* Cd₂SnSiP₄ in I4̄: GGA-PBEsol lowest optical-branch frequency at the BZ center (negative for an imaginary mode) 59.15 cm⁻¹
* In₅As₄P in Imm2: HSE06 hybrid DFT average volume per atom 27.9 Å3/atom
* Sr₂RuAlO₆ in Fm3̄m: WC (remark: not the ground state) D(E) averaged from about 0.2 eV below to about 0.2 eV above EF 0.285 states/eV per atom, spin polarisation of the electronic states near the Fermi level 14.63 %, largest atomic spin magnetic moment 1.224 μ_B
* LaYO₃ in P3̄m1: PET-OMat-S (machine-learned potential) average κL at 300 K 2.091 W/mK, κph(300 K) perpendicular to the c axis 2.190 W/mK, c-axis lattice thermal conductivity at 300 K 1.894 W/mK, Tr(κL)/3 at 300 K with zero isotopic mass variance 2.092 W/mK
* MgZrIrIn in F4̄3m: GGA-PBEsol harmonic average of the effective mass of holes over crystal directions 0.562 m_0, isotropic shear modulus μ (Hill approximation) 52.61 GPa, VRH Young's modulus 140.5 GPa, elastic constant C11 169.0 GPa, elastic constant C12 128.4 GPa
* In₃BP₄ in P4̄m2: GFN1-xTB (tight binding) elastic constant C44 29.20 GPa, ν (Hill average) 0.356, calculated Vickers hardness (empirical relation) 3.920 GPa, polycrystalline longitudinal sound velocity 5.143 km/s, transverse wave speed cT in a polycrystalline solid 2.432 km/s, Debye temperature (elastic) 287.9 K
* Mn in R-3m, +1% biaxial strain in the (0001) plane: r2SCAN meta-GGA lowest optical-branch frequency at the BZ center (negative for an imaginary mode) 103.7 cm⁻¹
* stannite-type Ag₂ZnGeS₄: HSE06 hybrid DFT E_f -0.47 eV atom⁻¹ [lab value: Ag2ZnGeS4 (phase not stated): formation enthalpy -448.9 kJ/mol (298.15 K, from equilibrium with GeS, Ge and ZnS, extrapolated from about 500 K, EMF of galvanic cells)]
* Cu₂MgSiS₄ in I4̄2m: GGA-PBEsol E_f -0.75 eV atom⁻¹
* MgYAu₂ in Fm3̄m: DFT-LDA calculated bandgap energy 0.00 eV
* Tl₃H₂F in I4/mmm: r2SCAN meta-GGA (remark: doubtful) cell length c 19.52 angstrom
* KNaZrCl₆ in I4̄: AM05 (remark: doubtful) harmonic average of the effective mass of holes over crystal directions 3.128 m_0
* Cr₂S₃Se in P3m1, pressure: 6 GPa: rVV10 (remark: without LO-TO splitting) highest optical phonon frequency at Γ 491 cm⁻¹
* CsKPdI₂Cl₂ in P2/m: HISS (remark: doubtful: the cell and its end members may not have kept one structure) ΔE_mix vs. Pmmm CsKPdCl₄ and Pmmm CsKPdI₄ 5.529 meV per atom
* Ti₆Mo₂Cu₃Ni in I4mm: MS-B86bl D(E) averaged from about 0.4 eV below to about 0.4 eV above EF 1.074 states/eV per atom
* SnH4 in C2/c, at 3 GPa: DD-RSH-CAM calculated minimum direct band gap 6.707 eV
* TeSeO₆ in R3̄: evGW0@r2SCAN calculated bandgap energy 2.98 eV
* AgZnGaSe₃ in Cm: GGA-PBEsol lowest optical-branch frequency at the BZ center (negative for an imaginary mode) 34.81 cm⁻¹, average κL at 300 K 2.712 W/mK, Tr(κL)/3 at 300 K with zero isotopic mass variance 2.736 W/mK
* KPd₂P₂ in I4/mmm: GGA-PBEsol D(E) averaged from about 0.2 eV below to about 0.2 eV above EF 0.465 states/eV per atom, isotropic shear modulus μ (Hill approximation) 22.51 GPa, VRH Young's modulus 55.24 GPa, elastic constant C11 107.0 GPa, elastic constant C12 12.80 GPa, elastic constant C13 15.79 GPa
* K₄Cu₄Se₃S in Imm2: GGA-PBEsol (remark: doubtful: the gap is so narrow that the bands may be inverted) harmonic average of the effective mass of holes over crystal directions 0.136 m_0
* HfTe in P6̄m2: HSE06 hybrid DFT calculated bandgap energy 0.00 eV
* Ca₄SSe₂Te in P4̄m2: GGA-PBEsol lowest optical-branch frequency at the BZ center (negative for an imaginary mode) 39.45 cm⁻¹, ε∞ (isotropic average) 4.816, n_avg (long-wavelength limit, mean over directions) 2.195, optical anisotropy Δn (ne − no) -0.035
* CuC₂N₃ in Cmcm, (010) plane strained biaxially by +2%, remaining dimensions unchanged: rVV10 (remark: doubtful: it relaxed to a cell whose proportions differ from the given one's by over 8%) strain energy Es 2.007 meV per atom, average of the two in-plane principal stresses (tension taken as positive) 1.462 GPa
* Sr₂Cu₂ZnO₂S₂ in I4/mmm: HISS calculated bandgap energy 3.07 eV [lab value: band gap 2.5 eV]